Fe₃Ta₂Hf (P4/mmm, tetragonal), on the lattice of NbTa2Fe3
functional: DFT (PBEsol)
elastic stiffness c13: 176.0 GPa
elastic stiffness c33: 353.9 GPa
elastic stiffness c44: 74.05 GPa
largest single-site spin moment (m_max): 0.944 μ_B
Poisson's ratio from the Hill-averaged bulk and shear moduli: 0.350
polycrystalline longitudinal elastic wave velocity vl: 4.946 km s⁻¹

Cu₄Ag₃ (I4/mmm, tetragonal)
functional: EAM (force field)
remark: doubtful: it relaxed to a cell whose proportions differ from the given one's by over 8%
cell volume per atom: 14.0 Å^3/atom

RhVTi (P2/c, monoclinic), at 20 GPa
functional: DFT (PBEsol)
cell volume per atom: 12.9 Å^3/atom

Ti₂YLiO₆ (R3, rhombohedral), -0.5% uniaxial strain along [11-20]
functional: HSE06 hybrid DFT
average electron effective mass: 2.43 mₑ

ZnPtTaLi (F-43m, cubic)
functional: PET-OMat-S (machine-learned potential)
cell volume per atom: 14.7 Å^3/atom

V3Mo2 (R-3m), -3% uniaxial strain along [11-20]
functional: r2SCAN meta-GGA
D(E) averaged from about 0.2 eV below to about 0.2 eV above EF: 0.763 states/eV per atom
elastic strain energy: 7.599 meV/atom
uniaxial tensile stress (negative in compression): -6.030 GPa

YMg₂PO₆ (R3, rhombohedral)
functional: HSE06 hybrid DFT
calculated band gap: 6.67 eV

Sn₂TaSSe₅ (P3m1, trigonal)
functional: DFT-LDA
remark: doubtful: it includes the strain energy of another functional's geometry
formation energy from the elements: -0.49 eV atom⁻¹

Sn₃Ti₃ZrHf₂ (Amm2, orthorhombic)
functional: r2SCAN meta-GGA
D(E) averaged from about 0.2 eV below to about 0.2 eV above EF: 0.564 states/eV per atom
VRH shear modulus G: 57.12 GPa
Young's modulus (Voigt–Reuss–Hill average): 148.1 GPa
Poisson's ratio from the Hill-averaged bulk and shear moduli: 0.297
polycrystalline longitudinal elastic wave velocity vl: 4.819 km s⁻¹
shear sound speed (polycrystalline): 2.591 km s⁻¹

Pd5Sn (Pmmn)
functional: PET-OMAD-S (machine-learned potential)
bulk modulus B: 179 GPa

Be2Zn3S5 (R3m), at 2.5 GPa
functional: SevenNet-0 (machine-learned potential)
cell volume per atom: 17.3 Å^3/atom

Sc₂LiNaS₄ (P3m1, trigonal), at 8 GPa
functional: DFT (PBEsol)
cell volume per atom: 16.7 Å^3/atom

GaInSc₄C₂ (R-3m, rhombohedral)
functional: DFT (PBEsol)
bulk modulus B: 90 GPa

FeBaSbO₆ (P312, trigonal)
functional: SevenNet-0 (machine-learned potential)
remark: without LO-TO splitting
highest-frequency Γ mode without LO–TO splitting: 578 1/cm

PbSnPd₆In₄ (C2/m, monoclinic)
functional: SOGGA11
D(E) averaged from about 0.4 eV below to about 0.4 eV above EF: 0.304 states/eV per atom

Cu₃RuNb₂ (P6₃/mmc, hexagonal), on the lattice of Nb2RuAl3
functional: r2SCAN meta-GGA
D(E) averaged from about 0.4 eV below to about 0.4 eV above EF: 1.173 states/eV per atom

BiSbO₄ (Cmc2₁, orthorhombic)
functional: r2SCAN meta-GGA
bulk modulus B: 119 GPa

GaZnCd₄N₂ (P-6m2, hexagonal), on the lattice of Co4ZnGaN2
functional: HSE06 hybrid DFT
calculated band gap: 0.00 eV

WV₄C₄N (R-3m, rhombohedral)
functional: TM
remark: doubtful: it includes the strain energy of another functional's geometry
formation energy from the elements: -0.51 eV atom⁻¹

wurtzite GaAs (P6₃mc, hexagonal), +1.5% biaxial strain in the (11-20) plane
functional: TASK
average electron effective mass: 0.07 mₑ
observed: unstrained GaAs (zinc blende, F-43m): electron mass 0.067 m_e (literature value)

Co2PtNi3 (R-3m)
functional: PBEsol+DMFT
largest lasting magnetic moment of any d shell in the paramagnetic regime: 1.377 μ_B
largest instantaneous d-shell magnetic moment: 1.807 μ_B
effective mass enhancement: 2.621

Mo₆Nb (R-3m, rhombohedral), +2.4% biaxial strain in the (0001) plane
functional: r2SCAN meta-GGA
cell volume per atom: 16.4 Å^3/atom

CrCsS₂ (Immm, orthorhombic), spins ferromagnetic
functional: TM
calculated band gap: 0.00 eV

TlBa₂PCl₂ (P-6m2, hexagonal), -0.75% uniaxial strain along [1-100]
functional: r2SCAN meta-GGA
cell volume per atom: 34.8 Å^3/atom